Simulation summary

tetragonal Fe₂Co₂Pt (I4mm) was studied in MACE-MPA-0 (machine-learned potential) (remark: doubtful: it relaxed to a cell whose proportions differ from the given one's by over 8%), where its Hill shear modulus equals 60.76 GPa, its polycrystalline Young's modulus (Hill) equals 165.8 GPa, its single-crystal elastic constant C11 equals 251.9 GPa, its single-crystal elastic constant C12 equals 151.5 GPa, its single-crystal elastic constant C13 equals 201.7 GPa and its single-crystal elastic constant C33 equals 230.2 GPa.

Within PBE, rhombohedral InAlO₃ (R3c) (+1.5% equibiaxial strain in (0001)) is found to have a computed direct band gap of 2.356 eV.

hexagonal Ta₂VN₃ (P6̄) was studied in PET-OMat-S (machine-learned potential), where its formation energy from the elements equals -1.07 eV/atom.

WTi3Si2Ge2 (Pm) (-2.4% biaxial strain in the (001) plane) was studied in r2SCAN (remark: doubtful: the average over energy may be far from the value at the Fermi level itself, and can even change the other way), where its density of states within about 0.2 eV of the Fermi energy equals 0.423 states/eV per atom.

Within LAK, tetragonal Pb₃SnS₄ (P4/mmm) is found to have an average volume per atom of 27.7 Å3/atom.

Within r2SCAN, MgLi6Zn (P4/mmm) (on the lattice of MgAg6Zn) is found to have an average nearest-neighbor distance of 2.798 Å and an average of the 12 shortest interatomic distances from the Li site of 2.885 Å.

Within r2SCAN, calcite-type NaNO₃ (uniaxial strain ε = +0.5% along [112̄0]) is found to have a cell length a of 5.066 Å, a unit-cell parameter c of 16.22 Å, a ρ_calc of 2.342 g/cm^3, an average nearest-neighbor distance of 1.480 Å, a shortest Na–X distance (X in the first shell) of 2.366 Å and a largest Na–ligand distance in the first coordination shell of 2.370 Å. In experiments on unstrained NaNO3 (R-3c), a = 5.07, c = 16.822 Å. In experiments on unstrained NaNO3 (soda niter, R-3c), the density is 2.2606 g/cm³ (X-ray).

Within SevenNet-l3i5 (machine-learned potential), orthorhombic TiNbSi₄ (F222) (uniaxial strain ε = -0.8% along [100]) is found to have an average volume per atom of 14.4 Å3/atom.

Within PBEsol, rhombohedral Cd₃InAlO₆ (R3m) is found to have a formation energy from the elements of -1.40 eV/atom.

corundum-type Ga₂O₃ (shear strain of +4.5% between the [0001] and [11̄00] directions) was studied in GFN1-xTB (tight binding), where its strain energy per atom equals 0.525 meV per atom and its τ equals 0.368 GPa.

Within non-SCC DFTB (tight binding), SiC (P-6m2) is found to have an average volume per atom of 11.6 Å3/atom. Measurements on SiC (24-layer polytype, R3m) find a volume of 10.37 Å³/atom (diffraction).

trigonal AuCuSn₂ (P3̄m1) (+3% equibiaxial strain in (101̄0)) was studied in PET-MAD-S 1.6 (machine-learned potential), where its strain energy per atom equals 12.02 meV per atom and its mean biaxial stress (tension positive) equals 3.051 GPa.

Within r2SCAN, L12 Au₃Ag (Pm3̄m) is found to have an average volume per atom of 17.4 Å3/atom.

Within WC, tetragonal PbCaZr₂O₆ (P4/mmm) (remark: doubtful) is found to have a harmonic mean of the directional hole effective masses of 1.602 m_e.

orthorhombic C₃Si₅ (Amm2) was studied in PBEsol, where its formation energy from the elements equals 0.46 eV/atom.

Within PBE, Fe2AsBr (P-6m2) (at 10 GPa) is found to have a density of states within about 0.2 eV of the Fermi energy of 0.848 states/eV per atom, a ⟨vF⟩ of 2.411 10⁵ m/s, a spin polarisation near the Fermi level of -54.30 % and a maximum site-projected spin moment of 2.121 μ_B.

Within HSE06, rhombohedral Al₅B₂As₇ (R3m) is found to have a computed direct band gap of 1.167 eV.

tetragonal CSi₇ (P4̄m2) was studied in GFN1-xTB (tight binding), where its single-crystal elastic constant C33 equals 154.3 GPa, its single-crystal elastic constant C44 equals 67.29 GPa, its Poisson's ratio from the Hill-averaged bulk and shear moduli equals 0.283, its Vickers hardness HV from an empirical formula equals 8.214 GPa, its vL (polycrystal) equals 8.833 km s⁻¹ and its transverse sound velocity vt of the polycrystalline aggregate equals 4.863 km s⁻¹.

Cs2PbZnBr6 (Pmm2) was studied in PET-OMat-S (machine-learned potential), where its formation energy from the elements equals -1.40 eV/atom.

cubic TaRu₃ (Pm3̄m) (uniaxial strain ε = +1.5% along [110]) was studied in LAK, where its average volume per atom equals 15.2 Å3/atom.

cubic CdSc₂O₄ (Fd3̄m) was studied in MACE-MPA-0+D3(BJ) (machine-learned potential) (remark: without LO-TO splitting), where its highest phonon wavenumber at q = 0 (without LO–TO splitting) equals 622 1/cm.

orthorhombic V₃GeN (Cmcm) (at p = 7.5 GPa) was studied in r2SCAN, where its density of states within about 0.2 eV of the Fermi energy equals 0.664 states/eV per atom.

Within PBE, zeta-phase Ta₄C₃ is found to have a density of states within about 0.2 eV of the Fermi energy of 0.289 states/eV per atom.

Within vdW-DF, trigonal LiCaAlF₆ (P312) is found to have an average volume per atom of 12.5 Å3/atom. When LiCaAlF6 (P-31c) is measured, the volume is 11.57 Å³/atom (diffraction).

Within r2SCAN, EuGe2-type CaSi2 (P-3m1) is found to have an average volume per atom of 21.5 Å3/atom. In the lab, CaSi2 (P-3m1) shows a volume of 22.25 Å³/atom (diffraction).

Within LDA, rhombohedral Cs₂CdSe₂O₆ (R3̄m) (-0.75% equibiaxial strain in (101̄0)) is found to have an out-of-plane strain normal to (101̄0) of 0.602 %.

Within PBEsol+D3(BJ), tetragonal SiGeO₄ (I4₁md) (under uniaxial strain of +2% in the [001] direction, other dimensions fixed) is found to have a strain energy per atom of 6.390 meV per atom and a uniaxial stress (tension positive) of 12.09 GPa.

trigonal Ga₄Se₃S (P3m1) (-3.6% equibiaxial strain in (0001)) was studied in SevenNet-l3i5+D3(BJ) (machine-learned potential), where its lowest zone-center optical phonon frequency (negative if imaginary) equals 17.02 1/cm.

tetragonal MoNbN₂ (I4₁/amd) was studied in PBE, where its density of states within about 0.2 eV of the Fermi energy equals 0.594 states/eV per atom.

Within LDA, trigonal Mn₂Sb₂Te₅ (P3̄m1) (ferromagnetic order) is found to have a magnetization M of 1.05 μ_B/atom.

Within PET-OMat-S (machine-learned potential), rhombohedral TaTi₂N₃ (R32) is found to have a bulk elastic modulus of 278 GPa.

Within r2SCAN+rVV10+SOC, YSc2Al2N5 (Imm2) is found to have an electron band mass of 0.34 m_e.